InBr2Cl (C2)
functional: HSE06+D3
highest zone-centre vibration of the computed cell: 257.7 cm⁻¹
energy of mixing from InCl3 and InBr3 in the C2/m structure: 2.400 meV/atom

YTiIr2Al (I-4m2)
functional: HSE06
density of states within about 0.2 eV of the Fermi level: 0.539 states/eV per atom

InGa2Zn (Pmmm)
functional: PBEsol
bulk modulus: 57 GPa

Al6P3AsSb2 (P3m1), uniaxial [0001] strain of +1%, laterally clamped
functional: PBEsol
remark: doubtful: the gap is so narrow that the bands may be crossed or inverted
theoretical band gap: 0.09 eV

CuHf2Bi3 (P-4m2)
functional: vdW-DF-cx
remark: without LO-TO splitting
top optical phonon: 154 cm⁻¹

rhombohedral Bi, biaxial ε∥ = +0.8%, (11-20) plane
functional: r2SCAN
remark: without LO-TO splitting
top optical phonon: 114 cm⁻¹
measured: unstrained Bi (rhombohedral, R-3m): highest zone-centre phonon = 90 cm⁻¹ (single crystal, 300 K, Raman scattering)

In4AsBi3 (P-43m)
functional: OFR2
volume: 35.1 Å³ per atom

HgZn7S6Te2 (P3m1)
functional: LDA
remark: doubtful: it includes the strain energy of another functional's geometry
energy of formation: -0.62 eV per atom

ω-Nb (P6/mmm)
functional: HSE06
volume: 18.2 Å³ per atom
measured: Nb (Im-3m): volume = 18.56 Å³/atom (diffraction)

CaAgSn (C2)
functional: r2SCAN
density of states within about 0.4 eV of the Fermi level: 0.294 states/eV per atom
highest zone-centre vibration of the computed cell: 197.1 cm⁻¹

Cu4Ni2Sn3Sb3 (R32), biaxial ε∥ = +1%, (11-20) plane
functional: PBEsol
remark: without LO-TO splitting
top optical phonon: 238 cm⁻¹

Ag2MgGeS2Se2 (Fmm2)
functional: HSE06
energy of formation: -0.58 eV per atom

BaSrPtZn (R3m)
functional: HSE12+SOC
volume: 35.9 Å³ per atom

Ba2PtCuN (P4/mmm)
functional: PBEsol
elastic constant C33: 262.5 GPa
elastic constant C44: 20.48 GPa
Poisson's ratio (Hill average): 0.292
longitudinal speed of sound in a polycrystal: 3.734 km/s
transverse speed of sound in a polycrystal: 2.022 km/s
elastic Debye temperature: 232.4 K

Cd3Hg2S4Te (Imm2), biaxial ε∥ = +1.5%, (100) plane
functional: r2SCAN
energy relative to the unstrained cell: 3.084 meV/atom
mean in-plane stress, positive in tension: 1.205 GPa

hcp Ag (P6_3/mmc), sheared by +1.5% between the [11-20] and [0001] axes
functional: PBEsol
lowest optical phonon at the zone centre (negative if imaginary): 68.28 cm⁻¹